Computed values

orthorhombic Bi2Se3 (Pnma), ε_[010] = -1.5%, uniaxial by GGA-PBEsol -> calculated E_gap 0.88 eV [measured: unstrained Bi2Se3 (tetradymite, R-3m): band gap 0.27 eV (298 K)]
CuY3Se6 (P-1), +3% axial strain along [001] at fixed cross-section by HSE (remark: doubtful) -> calculated direct gap Eg,dir 0.470 eV
Cu3Sr2O5 (Cmmm), ε_[100] = +0.8%, uniaxial by HSE -> density of states within about 0.2 eV of the Fermi energy 0.254 states/eV per atom, total energy per atom referenced to zero strain 0.455 meV/atom, uniaxial stress (tension positive) 1.298 GPa
Nb3B2 (P4/mbm), ε_[110] = +1%, uniaxial by r²SCAN -> average lateral strain -0.231 %
WC (P63/mmc), in the unit cell of WN by r²SCAN -> density of states within about 0.2 eV of the Fermi energy 0.266 states/eV per atom
Al2Ga2Sc3N7 (R3m) by HSE -> lattice parameter a 3.039 Å, length of lattice vector c 51.74 Å, ρ 5.131 g/cm³, average nearest-neighbor distance 2.127 Å
LiCuPdLa (R3m) by GGA-PBEsol -> E_f -0.35 eV atom⁻¹
SrHg4As2 (R-3m) by TM -> density of states within about 0.2 eV of the Fermi energy 0.315 states/eV per atom
TiVSi4 (F222), +3% (001) biaxial strain by GGA-PBEsol -> density of states within about 0.2 eV of the Fermi energy 0.345 states/eV per atom, total energy per atom referenced to zero strain 24.82 meV/atom, average in-plane stress (tensile positive) 9.342 GPa
C18H8N4O2 (C2/m) by r²SCAN+D4 -> calculated direct gap Eg,dir 1.786 eV
GaInBa2O5 (Cm), -0.5% (001) biaxial strain by SG4 -> volume per atom 15.8 Å³ per atom
Ti4Cu2Co (R-3m) by HISS -> density of states within about 0.2 eV of the Fermi energy 0.462 states/eV per atom
TiInCu2NaSe4 (P-42m) by DSH -> calculated direct gap Eg,dir 2.512 eV
Ge5STe4 (R-3m) by r²SCAN -> ρ 5.999 g/cm³, average nearest-neighbor distance 2.910 Å, lattice parameter a 4.146 Å, length of lattice vector c 50.51 Å, mean distance d_avg of the 6 nearest atoms from the Ge site 2.929 Å
OsLa2LiO6 (P21/c) by BEEF-vdW (remark: doubtful: it includes the strain energy of another functional's geometry) -> E_f -2.52 eV atom⁻¹
PbNiK2O4 (P2/m), magnetic ordering: ferromagnetic by HISS -> maximum spin magnetic moment on a single atom 1.780 μ_B
InZnAgPd (F-43m) by PET-OMat-S (machine-learned potential) -> Hill-averaged shear modulus GH 15.70 GPa, Young's modulus E in the Hill approximation 44.73 GPa, C11 103.6 GPa, C12 95.97 GPa, C44 36.02 GPa, Poisson's ratio (Hill) 0.424
C3H3BrN2O3 (P21/m) by HSE06+D3 -> calculated E_gap 4.31 eV
CsCl-type GaRh by r²SCAN -> volume per atom 13.6 Å³ per atom [measured: volume 13.55 Å³/atom (diffraction)]
ZnCdMg2S4 (P3m1), P3m1-ordered, unlike-pair fraction 20% by GGA-PBEsol -> volume per atom 22.2 Å³ per atom
Zn3Mn2Hf (P4/mmm), in the unit cell of HfTi2Zn3 by r²SCAN -> magnetic moment 1.25 μ_B/atom
SnNiCu2 (P4/mmm) by MACE-MPA-0 (machine-learned potential) -> volume per atom 13.9 Å³ per atom [measured: SnNiCu2 (Fm-3m): volume 13.26 Å³/atom (diffraction)]
Zn4O3Te (I-42m) by WC (remark: doubtful: the gap is so narrow that the bands may be crossed or inverted) -> calculated direct gap Eg,dir 0.188 eV
Hf2CaBa3O8 (P-3m1) by HLE17 (remark: doubtful) -> directional harmonic mean hole mass ⟨1/mh*⟩⁻¹ 2.461 m_0
La4Ag2CdGa (R-3m), on the lattice of La4Ag2InGa by r²SCAN -> average nearest-neighbor distance 3.252 Å, mean distance d_avg of the 14 nearest atoms from the Cd site 3.545 Å
Co (Fm-3m) by GGA-PBEsol -> Debye temperature derived from elastic moduli 533.1 K [measured: Debye temperature 410 K (cubic)]
Ti5Co6Nb (Cmmm), external pressure of 2 GPa by r²SCAN -> volume per atom 13.4 Å³ per atom
C16H4F6P2Te2 (P-1) by rVV10 (remark: doubtful) -> me* 5.21 m_0
CoHf4Zr (P4/mmm) by SevenNet-l3i5 (machine-learned potential) -> volume per atom 20.1 Å³ per atom
Mo2AlCo5 (Amm2) by GGA-PBEsol -> calculated E_gap 0.00 eV
CuCa3N2O (P4/mmm) by LDA -> E_f -1.71 eV atom⁻¹
Sn2SeTe (Pmn21) by rev-vdW-DF2 -> volume per atom 29.9 Å³ per atom